DFT results

hafnium manganese oxide (HfMnO4) (P2/c)
functional: GGA-PBEsol
remark: not the ground state
largest spin moment on one atom: 2.442 μB

manganese palladium oxide (MnPdO4) (C2/m)
functional: r²SCAN
remark: not the ground state
largest spin moment on one atom: 2.712 μB

InSnCrF6 (P3)
functional: LDA+U
largest spin moment on one atom: 2.824 μB

lithium iron titanium oxide (LiFeTi2O6) (R3)
functional: AM05
remark: not the ground state
largest spin moment on one atom: 3.925 μB

AgCrTiS4 (P2)
functional: r²SCAN+rVV10
largest spin moment on one atom: 2.823 μB

ZrMoO4 (I41/amd), (110) surface, 5.3 Å film
functional: HISS
largest spin moment on one atom: 1.466 μB

Co11Pb4Si (Pm-3m)
functional: DFT-LDA
largest spin moment on one atom: 1.389 μB
magnetocrystalline anisotropy (positive for an easy axis): 0.000 meV/atom
magnetocrystalline anisotropy per volume (positive for an easy axis): 0.000 MJ/m³
orbital moment of the most magnetic element: 0.089 μB

MgTiTa2O8 (C2), Nb substituting for Ti, 1 in 4
functional: HSE
remark: doubtful: differences from other cells or methods may come from unequal k-meshes, smearings or other settings
largest spin moment on one atom: 0.517 μB

Ga6P3As2Sb (Pm), neutral missing gallium atom (V(Ga)) (site 1 of 6), 24 atoms/cell
functional: r²SCAN
largest spin moment on one atom: 0.250 μB

Gd2OS2 (P2_1/c), (110) face, d_slab = 10.6 Å
functional: HSE
largest spin moment on one atom: 6.940 μB

sodium nickel oxide (NaNiO2) (P2_1/c)
functional: r²SCAN+rVV10
largest spin moment on one atom: 0.866 μB
experiment: NaNiO2 (monoclinic Jahn-Teller distorted layered structure, C2/m): ordered moment 1 μB (powder, for Ni, neutron diffraction)

MnCu2SiS4 (I-42m), (100) face, d_slab = 5.3 Å
functional: GGA-PBEsol
largest spin moment on one atom: 3.847 μB

praseodymium nickel germanide (PrNi2Ge2) (I4/mmm)
functional: SOGGA
largest spin moment on one atom: 1.847 μB

Ba2UCu2S5 (C2/m)
functional: TASK
largest spin moment on one atom: 2.162 μB

gadolinium lanthanum oxide (GdLa2O3) (P-3m1), (10-10) face, d_slab = 9.2 Å
functional: r²SCAN
remark: doubtful: the result may have an error that comes from the set-up or the analysis
largest spin moment on one atom: 6.959 μB

Li2ReO3 (R-3c), neutral Li-on-Re antisite, 48-atom cell
functional: HSE
largest spin moment on one atom: 1.702 μB